First-principles data

Within DFT-r2SCAN, Pd2TaScGe2 [R3m, #160] (fixed ScTaPd2Sn2 cell) is found to have a calculated Eg (direct) of 1.161 eV. Within DFT-HSE06, Sn3HfO8 [I-42m, #121] is found to have a calculated Eg (direct) of 3.523 eV. Within GLLB-SC, an atomically thin sheet of ReWNbS6 (+1% in-plane uniaxial strain perpendicular to the shortest lattice vector) is found to have a calculated Eg (direct) of 1.891 eV. Within mBJ, GaScO3 [R3c] (on the lattice of GaAlO3) is found to have a calculated Eg (direct) of 6.652 eV. Within DFT-HSE06, KRbCl2 [P4/mmm, #123] is found to have a calculated Eg (direct) of 6.197 eV. Y4PO4Cl [C2/m] was studied in HSE06@PBE, where its calculated Eg (direct) equals 1.535 eV. An atomically thin sheet of AlBAs2 was studied in DFT-PBE, where its calculated Eg (direct) equals 1.559 eV. Within HSE06@PBE, Ga4In4SSe7 [P3m1, #156] (under 2 GPa) is found to have a calculated Eg (direct) of 1.170 eV. Within HSE06@PBE, cubic CsTlCl3 [Fm-3m] is found to have a calculated Eg (direct) of 1.742 eV. SnSi5C6 [P3m1, #156] (-4.5% (0001) biaxial strain) was studied in HSE06@PBE, where its calculated Eg (direct) equals 2.473 eV. 2H-copper indium oxide (under biaxial strain of -3.6% in the (0001) plane, other dimensions fixed) was studied in GW (G0W0@PBE), where its calculated Eg (direct) equals 2.228 eV. Within DFT-PBE, GeWO5 [I4mm, #107] (fixed SnWO5 cell) is found to have a calculated Eg (direct) of 0.493 eV. Within HSE06@PBE, cadmium chloride [R-3m, #166] (+1.5% strain along [1-100], no Poisson relaxation) is found to have a calculated Eg (direct) of 4.847 eV. In the lab, unstrained CdCl2 (R-3m) shows a band gap of 6.4 eV (single crystal, near-normal-incidence reflectance). Within DFT-PBEsol, SnSiO4 [Pc, #7] (+1.5% (001) biaxial strain) is found to have a calculated Eg (direct) of 3.277 eV. rock salt rubidium chloride was studied in GW (G0W0@LDA), where its calculated Eg (direct) equals 7.707 eV. In the lab, it shows a band gap of 8.2 eV (NaCl type). aluminum phosphide [F-43m, #216] (fixed AlAs cell) was studied in GW (G0W0@LDA), where its calculated Eg (direct) equals 2.983 eV. As measured, unstrained AlP (zincblende, F-43m) has a smallest direct gap of 3.62 eV (300 K, excitonic gap, photoluminescence).